Calculations on Ca3Al2Te6 [R3] (-1% biaxial strain in the (0001) plane) with DFT (PBEsol) (remark: without LO-TO splitting) yield a top zone-centre optical mode of 329 1/cm.

Calculations on CdNaRbF6 [P312] with CHGNet 0.3.0 (machine-learned potential) (remark: without LO-TO splitting) yield a top zone-centre optical mode of 310 1/cm.

Calculations on PtRuW2 [P4/mmm] with DFT-LDA (remark: without LO-TO splitting) yield a top zone-centre optical mode of 218 1/cm.

Calculations on InGa2P2As [I-4m2] with BEEF-vdW (remark: without LO-TO splitting) yield a top zone-centre optical mode of 336 1/cm.

With PET-OMat-S (machine-learned potential), we obtain for GaRb3H6 [Fm-3m] (remark: without LO-TO splitting) a top zone-centre optical mode of 1456 1/cm.

Calculations on MgCd4S5 [I-4m2] with SevenNet-l3i5 (machine-learned potential) (remark: without LO-TO splitting) yield a top zone-centre optical mode of 331 1/cm.

Calculations on Zn2Au2La [I4/mmm] (+0.5% [001] uniaxial strain) with r2SCAN meta-GGA (remark: without LO-TO splitting) yield a top zone-centre optical mode of 161 1/cm.

With r2SCAN meta-GGA, we obtain for AlNiWTi [F-43m] (remark: without LO-TO splitting) a top zone-centre optical mode of 318 1/cm.

Calculations on Ga4In3Sb7 [R3m] with DFT (PBEsol) (remark: without LO-TO splitting) yield a top zone-centre optical mode of 208 1/cm.

Calculations on MnPdLaGe2 [I-4m2] with SevenNet-0 (machine-learned potential) (remark: without LO-TO splitting) yield a top zone-centre optical mode of 181 1/cm.

With r2SCAN meta-GGA, we obtain for CuLaSb [P-6m2] (remark: without LO-TO splitting) a top zone-centre optical mode of 213 1/cm.

With HSE06 hybrid DFT, we obtain for AlPtY [P-62m] (remark: without LO-TO splitting) a top zone-centre optical mode of 318 1/cm.

Calculations on B2 ruthenium monoaluminide (-1.5% (110) biaxial strain) with DFT (PBEsol) (remark: without LO-TO splitting) yield a top zone-centre optical mode of 353 1/cm.

With r2SCAN meta-GGA, we obtain for CdAgLaSb2 [P3m1] (+3% shear deformation between [11-20] and [1-100]) (remark: without LO-TO splitting) a top zone-centre optical mode of 143 1/cm.

Calculations on Y3GeTe2 [P-3m1] with PET-OMAD-S (machine-learned potential) (remark: without LO-TO splitting) yield a top zone-centre optical mode of 192 1/cm.

With DFT-LDA, we obtain for Cu2C [Fm-3m] (remark: without LO-TO splitting) a top zone-centre optical mode of 369 1/cm.

Calculations on PtLaSi [I41md] (-1% (001) biaxial strain) with PET-OMat-S (machine-learned potential) (remark: without LO-TO splitting) yield a top zone-centre optical mode of 318 1/cm.

Calculations on PtPdRhZr [Pmmm] with HSE06 hybrid DFT (remark: without LO-TO splitting) yield a top zone-centre optical mode of 206 1/cm.

Calculations on BiNbO4 (bismuth orthoniobate) [C2/c] (-2% (001) biaxial strain) with HSE06 hybrid DFT (remark: without LO-TO splitting) yield a top zone-centre optical mode of 771 1/cm. As measured, unstrained BiNbO4 (Pnna) has a highest zone-centre phonon of 894 cm⁻¹ (powder, Raman scattering at room temperature).

Calculations on SrHfN2 [R-3m] (on the lattice of CaHfN2) with PET-MAD-S 1.6 (machine-learned potential) (remark: without LO-TO splitting) yield a top zone-centre optical mode of 693 1/cm.

With r2SCAN meta-GGA, we obtain for Nb3Ta2Ti [P4/mmm] (+1.5% [110] uniaxial strain) (remark: without LO-TO splitting) a top zone-centre optical mode of 211 1/cm.

With r2SCAN meta-GGA, we obtain for SrCaTe2 [R-3m] (remark: without LO-TO splitting) a top zone-centre optical mode of 194 1/cm.

Calculations on ZnBeGe2N4 [I-4] with DFT (PBEsol) (remark: without LO-TO splitting) yield a top zone-centre optical mode of 746 1/cm.

Calculations on PbTiSr2O6 [Fm-3m] with MACE-MPA-0 (machine-learned potential) (remark: without LO-TO splitting) yield a top zone-centre optical mode of 751 1/cm.